{"formula": "In2Ga2S3Te", "sg": "Cm", "case": "sheet, 2 layers", "xc": "HSE06@PBE", "calculated VBM–CBM gap [eV]": 1.7}
{"formula": "MgMnGe(100) slab", "sg": "P4/nmm", "case": "3.9 Å film", "xc": "RPBE", "calculated VBM–CBM gap [eV]": 0.0}
{"formula": "CuSnO₂", "sg": "P4mm", "xc": "PBE+U", "calculated VBM–CBM gap [eV]": 0.0}
{"formula": "HgMg₅S₄Se₂", "sg": "Cm", "xc": "HSE06+D3(BJ)-ATM", "calculated VBM–CBM gap [eV]": 2.5}
{"formula": "In₂Ga₄Al₆As₃P₉", "sg": "P1", "xc": "r²SCAN", "calculated VBM–CBM gap [eV]": 1.7}
{"formula": "WNb₂MoO₁₀", "sg": "P4̄m2", "xc": "HSE06", "calculated VBM–CBM gap [eV]": 0.0}
{"formula": "cubic strontium titanium trioxide", "sg": "Pm3̄m", "xc": "PBEsol", "calculated VBM–CBM gap [eV]": 1.8, "measured": "band gap 3.2 eV (298 K)"}
{"formula": "In₂GaAlAs₄(010) slab", "sg": "Cm", "case": "10.4 Å film", "xc": "PBE", "calculated VBM–CBM gap [eV]": 0.8}
{"formula": "BaSrSnTiO₆", "sg": "Pmm2", "xc": "RPBE", "calculated VBM–CBM gap [eV]": 2.5}
{"formula": "In2AlAs3", "sg": "I-4m2", "xc": "HSE06@PBE", "calculated VBM–CBM gap [eV]": 0.8}
{"formula": "HfZr₂N₃(101̄0) slab", "sg": "P3̄m1", "case": "8.4 Å film", "xc": "vdW-DF2", "calculated VBM–CBM gap [eV]": 0.0}
{"formula": "InGaSe2", "sg": "P63mc", "case": "sheet, 4 layers", "xc": "HSE06@PBE", "calculated VBM–CBM gap [eV]": 1.2}
{"formula": "SrZn₂PSb", "sg": "P3m1", "xc": "revPBE", "calculated VBM–CBM gap [eV]": 0.0}
{"formula": "hafnium zirconate (HfZrO₄)", "sg": "Pmmn", "case": "(100) surface, 5.4 Å film", "xc": "PBE", "calculated VBM–CBM gap [eV]": 2.6}
{"formula": "hexagonal zinc telluride(101̄0) slab", "sg": "P6₃mc", "case": "7.5 Å film", "xc": "PBE", "calculated VBM–CBM gap [eV]": 1.8, "measured": "ZnTe (P63mc): band gap 2.3 eV (nanostructure, micro-photoluminescence of single nanowires at room temperature)"}
{"formula": "InGaN2", "sg": "Cm", "xc": "PBEsol", "calculated VBM–CBM gap [eV]": 0.3, "measured": "In0.5Ga0.5N (alloy, wurtzite, P63mc): band gap 1.75 eV (film, 295 K, optical absorption)"}